Simulation summary

Crystal & Space group & System & Theory & Calculated Eg (direct) [eV] & observed \\
\hline
Tl2As2SnS6 & P-3 & - & GW (G₀W₀@PBE) & 1.888 & optical gap 1.68 eV (at an unstated temperature, by diffuse reflectance) \\
ferroelectric LiNbO3 & R3c & - & GGA-PBEsol & 3.527 & smallest direct gap 4.12 eV (optical absorption) \\
trigonal In₄YSc₃N₈ & P3m1 & -1% biaxial strain parallel to (11-20) & GGA-PBEsol & 0.961 & - \\
cubic YBO₃ & Pm-3m & - & HSE06@PBE & 5.497 & - \\
orthorhombic BaPbSn₂O₆ & Amm2 & +1.6% biaxial strain parallel to (001) & GW (G₀W₀@PBE) & 2.037 & - \\
hexagonal SrTiO₃ & P6₃/mmc & - & HSE & 3.295 & SrTiO3 (Pm-3m): smallest direct gap 3.85 eV (spectroscopic ellipsometry at room temperature) \\
cubic PbSrTi₂O₆ & Fm-3m & uniaxial [001] strain of +2%, laterally clamped & AM05 & 1.798 & - \\
orthorhombic ordered Ga₀.₅Al₀.₅N & Pmc2₁ & - & GGA-PBEsol & 2.985 & - \\
rhombohedral LuAgPF & R3m & - & HSE06@PBE & 1.563 & - \\
orthorhombic ordered Mg₀.₂₅Cd₀.₂₅Zn₀.₅O & Amm2 & +1.2% biaxial strain parallel to (001) & HSE06@PBE & 2.233 & - \\
MgZnO2 & Cm & -3% biaxial strain in the (001) plane & PBE+D3(BJ) & 1.923 & MgZnO2 (alloy, P63mc): band gap 4.5 eV (film) \\
CdCl2 & R-3m & -0.75% uniaxial strain along [1-100] & HSE06@PBE & 4.927 & unstrained CdCl2 (R-3m): band gap 6.4 eV (single crystal, near-normal-incidence reflectance) \\